Computed values

demicheleite-(Br) (BiSBr) [Pnma], +2.25% uniaxial strain along [010] / PET-OMat-S+D3(BJ) (machine-learned potential) / volume 27.0 Å³/atom [experimental value: unstrained BiSBr (Pnma): volume = 26.00 Å³/atom (diffraction)]
AuCu₃ [#187] / EAM (force field) / volume 13.5 Å³/atom [experimental value: AuCu3 (Pm-3m): volume = 13.08 Å³/atom (diffraction)]
SrTiO₃ [#38] / RPBE / calculated band gap 2.11 eV [experimental value: SrTiO3 (perovskite, Pm-3m): band gap = 3.26 eV]
Cr4S3OBr4, sheet / LDA (remark: doubtful) / ionization potential 5.66 eV
Ni₆GaBi [#25], (010) biaxial strain, ε = +4.5% / LDA (remark: doubtful) / density of states within about 0.2 eV of the Fermi level 0.960 states/eV per atom
Zr₃MoC₄ [#12], +1.5% uniaxial strain parallel to [001] / PBEsol / longest distance from C to its first shell of neighbours 2.364 Å / mean transverse strain -0.337 %
Cs₂AgBiCl₆ [#225], lattice fixed to that of Cs₂AgInCl₆ / PBEsol (remark: without LO-TO splitting) / highest zone-center phonon 316 cm-1 [experimental value: unstrained Cs2AgBiCl6 (Fm-3m): highest zone-centre phonon = 282 cm⁻¹ (powder, Raman)]
BaPbSn₂O₆ [#123] / PBEsol / formation energy -1.90 eV/atom
Au2CuSn3 [C2/m], +2% uniaxial strain along [010], other dimensions held / MACE-MPA-0 (machine-learned potential) / energy relative to the unstrained cell 2.441 meV/atom / uniaxial stress, positive in tension 1.713 GPa
InGaS2 [P-6m2], -1.5% uniaxial strain along [1-100] / vdW-DF-cx / electron effective mass 0.16 m_e
CoIr [#166], lattice fixed to that of CoFe / LDA (remark: doubtful) / magnetic moment 0.36 μB/atom
GaAs / PBEsol / bulk modulus 68 GPa [experimental value: bulk modulus = 75 GPa (cubic)]
Sn₃S₅Se [#156], (0001) biaxial strain, ε = -2.25% / PET-OMat-S+D3(BJ) (machine-learned potential) / volume 22.7 Å³/atom
LiSbSe₂ [#59] / LDA (remark: doubtful: it includes the strain energy of another functional's geometry) / energy relative to the I41/amd order 9.514 meV/atom
RuBr₃ [#193], (0001) biaxial strain, ε = +1.2% / r2SCAN+rVV10 / calculated band gap 0.00 eV
ordered In₀.₇₅Ga₀.₂₅P [#8], (001) biaxial strain, ε = -1.5% / PBE / longest distance from P to its first shell of neighbours 2.590 Å / strain normal to the (001) plane 1.181 %
ordered MgS₀.₅Se₀.₅ [#123], +1.5% strain along the [110] axis, no transverse cell relaxation / PBEsol / calculated smallest direct gap 2.120 eV
Cu₂InAlO₄ [#12], (001) biaxial strain, ε = -1% / AM05 (remark: doubtful) / hole mass (harmonic mean over directions) 2.983 m_e
Cu3Au-type MnPt₃ / PBE / formation energy -0.33 eV/atom
NiAg [#166], +1% uniaxial strain parallel to [0001] / PBEsol / volume 13.6 Å³/atom
Sb₄Bi₃Br₃ [#12] / r2SCAN / density of states within about 0.2 eV of the Fermi level 0.517 states/eV per atom
ordered Ge₀.₉Si₀.₁ [#119] / Tersoff (force field) / shear modulus (Hill average) 57.78 GPa / Young's modulus (Hill average) 138.9 GPa / elastic constant C11 160.6 GPa / elastic constant C12 25.87 GPa / elastic constant C13 47.18 GPa / elastic constant C33 138.7 GPa
HfTiNbN₃ [#156], (0001) biaxial strain, ε = -0.8% / PBE / lattice constant a 3.099 Å / lattice constant c 7.665 Å / density 9.409 g/cm³ / mean distance to the nearest neighbour 2.178 Å / shortest distance from N to its first shell of neighbours 2.120 Å / longest distance from N to its first shell of neighbours 2.236 Å
Ba₂SrZr₃O₉ [#65] / SevenNet-0 (machine-learned potential) / formation energy -3.25 eV/atom